Simulation summary

hybrid DFT (HSE06) gives Tl4OF2 [R-3m, rhombohedral] a computed direct gap Eg^dir of 0.12 eV.
r2SCAN+U gives Li2CrF5 [C2/m] a computed direct gap Eg^dir of 3.60 eV.
hybrid DFT (HSE06) gives SiH [Pnma] a computed direct gap Eg^dir of 2.09 eV.
hybrid DFT (HSE06) predicts that B2 CsCl has a computed direct gap Eg^dir of 6.66 eV. In experiments on CsCl (Pm-3m), the band gap is 8.4 eV (approximate, exciton absorption not clearly separated, optical absorption).
hybrid DFT (HSE06) gives Sr2ZnWN4 [I-4, tetragonal] a computed direct gap Eg^dir of 3.77 eV.
r2SCAN+rVV10 predicts that BaAl2TeBr6 [P1, triclinic] has a computed direct gap Eg^dir of 4.03 eV.
hybrid DFT (HSE06) predicts that NaBeP [P63/mmc, hexagonal] has a computed direct gap Eg^dir of 2.47 eV, a theoretical density of 2.04 g/cm³ and an energy relative to the most stable decomposition products of -103 meV per atom.
hybrid DFT (HSE06) predicts that Ra2SrF6 [Immm, orthorhombic] has a computed direct gap Eg^dir of 8.01 eV, a theoretical density of 6.05 g/cm³ and an energy relative to the most stable decomposition products of 23 meV per atom.
DFT (r2SCAN) gives Li2Sn2O5 [C2/m, monoclinic] a computed direct gap Eg^dir of 3.04 eV.
hybrid DFT (HSE06) predicts that RbOH·H2O [Cmc21, orthorhombic] has a computed direct gap Eg^dir of 6.12 eV.
hybrid DFT (HSE06) predicts that NaInTe2 [I-42d, tetragonal] has a computed direct gap Eg^dir of 2.12 eV.
hybrid DFT (HSE06) predicts that TlBaInF6 [F-43m, cubic] has a computed direct gap Eg^dir of 6.44 eV, a theoretical density of 6.02 g/cm³ and an energy relative to the most stable decomposition products of 120 meV per atom.
hybrid DFT (HSE06) predicts that RbTl(SeO4)2 [P321, trigonal] has a computed direct gap Eg^dir of 3.62 eV.
hybrid DFT (HSE06) gives HBTeO4 [P1, triclinic] a computed direct gap Eg^dir of 5.32 eV.
hybrid DFT (HSE06) gives Li2TiTeO6 [Pnn2, orthorhombic] a computed direct gap Eg^dir of 4.33 eV, a computed Eg (with SOC) of 4.34 eV, a theoretical density of 4.56 g/cm³ and an energy relative to the most stable decomposition products of -8 meV per atom. In experiments on Li2TiTeO6 (Pnn2), the band gap is 3.67 eV.
hybrid DFT (HSE06) gives Ca3MoO6 [P21/c, monoclinic] a computed direct gap Eg^dir of 4.13 eV, a theoretical density of 4.06 g/cm³ and an energy relative to the most stable decomposition products of 21 meV per atom.
hybrid DFT (HSE06) gives Tl2Se3 [C2/c] a computed direct gap Eg^dir of 1.36 eV.
r2SCAN+U predicts that Li2MnF5 [C2/c, monoclinic] has a computed direct gap Eg^dir of 2.36 eV.
hybrid DFT (HSE06) predicts that KAlF4 [P21/c, monoclinic] has a computed direct gap Eg^dir of 9.65 eV.
r2SCAN+rVV10 gives Hf3N4 [R-3m, rhombohedral] a computed direct gap Eg^dir of 1.87 eV. When Hf3N4 (cubic Th3P4 type, I-43d) is measured, the band gap is 1.8 eV (nearly direct; spectroscopy combined with theory, soft X-ray spectroscopy).
hybrid DFT (HSE06) gives Ba10Te8I9Cl3 [P4, tetragonal] a computed direct gap Eg^dir of 1.63 eV.
hybrid DFT (HSE06) gives Na2BaNb2O7 [I4/mmm, tetragonal] a computed direct gap Eg^dir of 3.21 eV.
hybrid DFT (HSE06) predicts that Hg2NbCl7 [I-4m2, tetragonal] has a computed direct gap Eg^dir of 2.19 eV.
hybrid DFT (HSE06) gives Li4Be2P2S [I4/mmm] a computed direct gap Eg^dir of 2.49 eV.
hybrid DFT (HSE06) gives cubic antiperovskite Ca3SnO a computed direct gap Eg^dir of 0.37 eV.
r2SCAN+rVV10 gives Ni2H3AsO6 [Cm, monoclinic] a computed direct gap Eg^dir of 2.83 eV.
hybrid DFT (HSE06) predicts that ThP2S6 [P42/m, tetragonal] has a computed direct gap Eg^dir of 3.65 eV.
hybrid DFT (HSE06) gives Ca2MgP2 [Cmc21] a computed direct gap Eg^dir of 2.35 eV.
hybrid DFT (HSE06) gives K2Mn2AsP [P4mm] a computed direct gap Eg^dir of 1.86 eV.
hybrid DFT (HSE06) predicts that YS2F [Cmmm, orthorhombic] has a computed direct gap Eg^dir of 1.40 eV.
hybrid DFT (HSE06) predicts that K2Se [Pnma, orthorhombic] has a computed direct gap Eg^dir of 2.88 eV.
hybrid DFT (HSE06) predicts that Rb4PdBr2 [I-42d, tetragonal] has a computed direct gap Eg^dir of 1.93 eV.